When Ba2CuF6 in Cmce is calculated with r2SCAN, the mean linear thermal expansion at 300 K is 26.0 ppm/K, the mean Gruneisen parameter at 300 K is 1.84, the thermal pressure at 300 K is 4.5 MPa/K, the zero point swelling is 0.85 % of volume, the volume at 300 K is 15.54 Å³/atom and the density at 300 K is 5.37 g/cm³. Experiment gives it a volume of 15.09 Å³/atom (diffraction). We ran r2SCAN on MnFe15 in Pm-3m, #221 and found that its mean linear thermal expansion at 300 K is 12.9 ppm/K, its mean linear thermal expansion from 300 to 1000 K is 14.1 ppm/K, its fully quasi harmonic thermal expansion at 300 K is 13.7 ppm/K, its electrons part of thermal expansion is 0.3 ppm/K, its mean Gruneisen parameter at 300 K is 1.82 and its thermal pressure at 300 K is 5.9 MPa/K. When La3Pt4Zn4 in Immm, #71 is calculated with r2SCAN, the mean linear thermal expansion at 300 K is 13.0 ppm/K, the mean linear thermal expansion from 300 to 1000 K is 13.3 ppm/K, the fully quasi harmonic thermal expansion at 300 K is 14.2 ppm/K, the mean Gruneisen parameter at 300 K is 1.94, the thermal pressure at 300 K is 3.9 MPa/K and the zero point swelling is 0.32 % of volume. We ran r2SCAN on MAB phase Mn2AlB2 and found that its mean linear thermal expansion at 300 K is 12.2 ppm/K, its fully quasi harmonic thermal expansion at 300 K is 12.9 ppm/K, its electrons part of thermal expansion is -0.1 ppm/K, its mean Gruneisen parameter at 300 K is 1.42, its thermal pressure at 300 K is 4.6 MPa/K and its zero point swelling is 1.11 % of volume. We ran r²SCAN+rVV10 on VTe2 in C2/m, #12 and found that its mean linear thermal expansion at 300 K is 15.5 ppm/K, its electrons part of thermal expansion is 0.1 ppm/K, its mean Gruneisen parameter at 300 K is 0.94, its thermal pressure at 300 K is 1.5 MPa/K, its zero point swelling is 0.43 % of volume and its volume at 300 K is 26.27 Å³/atom. Measurements on VTe2 (C2/m) find a volume of 24.47 Å³/atom (diffraction). We ran r2SCAN on B-Ta2O5 and found that its mean linear thermal expansion at 300 K is 3.3 ppm/K, its mean linear thermal expansion from 300 to 1000 K is 4.3 ppm/K, its fully quasi harmonic thermal expansion at 300 K is 3.3 ppm/K, its mean Gruneisen parameter at 300 K is 0.49, its thermal pressure at 300 K is 1.3 MPa/K and its zero point swelling is 0.49 % of volume. As measured, Ta2O5 (phase not stated) has a linear thermal expansion coefficient of 0.8 10⁻⁶/K (273 to 673 K, read from graph). When C54 TiGe2 in Fddd, #70 is calculated with r2SCAN, the mean linear thermal expansion at 300 K is 12.4 ppm/K, the mean linear thermal expansion from 300 to 1000 K is 13.2 ppm/K, the fully quasi harmonic thermal expansion at 300 K is 13.3 ppm/K, the electrons part of thermal expansion is 0.1 ppm/K, the mean Gruneisen parameter at 300 K is 1.77 and the thermal pressure at 300 K is 4.3 MPa/K. When Mo2C in P-31m, #162 is calculated with r2SCAN, the mean linear thermal expansion at 300 K is 5.6 ppm/K, the mean linear thermal expansion from 300 to 1000 K is 6.5 ppm/K, the fully quasi harmonic thermal expansion at 300 K is 5.7 ppm/K, the electrons part of thermal expansion is 0.1 ppm/K, the mean Gruneisen parameter at 300 K is 1.89 and the thermal pressure at 300 K is 5.1 MPa/K. Experiment gives Mo2C (β, P63/mmc) a linear thermal expansion coefficient of 7.8 10⁻⁶/K (mean coefficient). We ran r²SCAN+U on Ca3Cr2Si3O12 garnet and found that its mean linear thermal expansion at 300 K is 6.8 ppm/K, its mean linear thermal expansion from 300 to 1000 K is 8.4 ppm/K, its fully quasi harmonic thermal expansion at 300 K is 7.0 ppm/K, its mean Gruneisen parameter at 300 K is 1.23, its thermal pressure at 300 K is 3.2 MPa/K and its zero point swelling is 0.81 % of volume. As measured, it has a linear thermal expansion coefficient of 7.9 10⁻⁶/K (polycrystal, 300 K, zero-pressure value from P-V-T fit). When CaAl2O4 in P2_1/m, #11 is calculated with r2SCAN, the mean linear thermal expansion at 300 K is 7.8 ppm/K, the mean linear thermal expansion from 300 to 1000 K is 9.8 ppm/K, the fully quasi harmonic thermal expansion at 300 K is 8.1 ppm/K, the mean Gruneisen parameter at 300 K is 1.39, the thermal pressure at 300 K is 3.8 MPa/K and the zero point swelling is 0.94 % of volume. As measured, CaAl2O4 (P21/c) has a linear thermal expansion coefficient of 6.8 10⁻⁶/K (273 to 1473 K). When ordered In0.875Al0.125As in F-43m, #216 is calculated with r²SCAN+rVV10, the mean linear thermal expansion at 300 K is 5.0 ppm/K, the mean linear thermal expansion from 300 to 1000 K is 5.4 ppm/K, the fully quasi harmonic thermal expansion at 300 K is 5.1 ppm/K, the mean Gruneisen parameter at 300 K is 0.65, the thermal pressure at 300 K is 0.92 MPa/K and the zero point swelling is 0.31 % of volume. When Hf3Si2 in P4/mbm, #127 is calculated with r2SCAN, the mean linear thermal expansion at 300 K is 7.0 ppm/K, the mean linear thermal expansion from 300 to 1000 K is 7.5 ppm/K, the fully quasi harmonic thermal expansion at 300 K is 7.2 ppm/K, the mean Gruneisen parameter at 300 K is 1.45, the thermal pressure at 300 K is 3.1 MPa/K and the zero point swelling is 0.34 % of volume.